{"formula": "AgAs2LiRa", "sg": "I-4m2, #119", "xc": "PET-MAD-S 1.6 (machine-learned potential)", "bulk modulus [GPa]": 51}
{"formula": "As3Ba4F4PRu4", "sg": "I4mm, #107", "xc": "PET-MAD-S 1.6 (machine-learned potential)", "bulk modulus [GPa]": 69}
{"formula": "MgNi6Ga8", "sg": "R-3", "xc": "GGA-PBEsol", "bulk modulus [GPa]": 133}
{"formula": "InTe", "sg": "Pnnm, #58", "xc": "GGA-PBEsol", "bulk modulus [GPa]": 49, "lab value": "InTe (I4/mcm): bulk modulus 28.7 GPa (high-pressure diffraction)"}
{"formula": "Pt8Zn3", "sg": "C2/m", "xc": "PET-OMAD-S (machine-learned potential)", "bulk modulus [GPa]": 217}
{"formula": "Cl6CsI", "sg": "R-3m, #166", "xc": "PET-OMat-S (machine-learned potential)", "bulk modulus [GPa]": 5}
{"formula": "CO3Ti4", "sg": "Pm-3m, #221", "xc": "WC", "bulk modulus [GPa]": 255}
{"formula": "BaSrCaLaTe4", "sg": "P2/m", "xc": "PET-OMAD-S (machine-learned potential)", "bulk modulus [GPa]": 39}
{"formula": "CdSe4Sn3", "sg": "R-3m, #166", "xc": "PET-OMAD-S (machine-learned potential)", "bulk modulus [GPa]": 56}
{"formula": "Cu2MoRu10W3", "sg": "Imm2, #44", "xc": "PET-OMAD-S (machine-learned potential)", "bulk modulus [GPa]": 292}
{"formula": "GaTiZn", "sg": "P-6m2, #187", "xc": "GGA-PBEsol", "bulk modulus [GPa]": 125}
{"formula": "OS3Sc2Sr", "sg": "Cmc2_1, #36", "xc": "MACE-MPA-0 (machine-learned potential)", "bulk modulus [GPa]": 64}
{"formula": "BaH8Ni2Sr3", "sg": "Amm2, #38", "xc": "PET-OMat-S (machine-learned potential)", "bulk modulus [GPa]": 33}
{"formula": "AuCdKS2", "sg": "P2/c, #13", "xc": "PET-OMat-S (machine-learned potential)", "bulk modulus [GPa]": 19}
{"formula": "In2Pt2Sr", "sg": "C2/m, #12", "xc": "GGA-PBEsol", "bulk modulus [GPa]": 76}
{"formula": "HgZn3S3Se", "sg": "R3m", "xc": "PET-MAD-S 1.6+D3(BJ) (machine-learned potential)", "bulk modulus [GPa]": 68}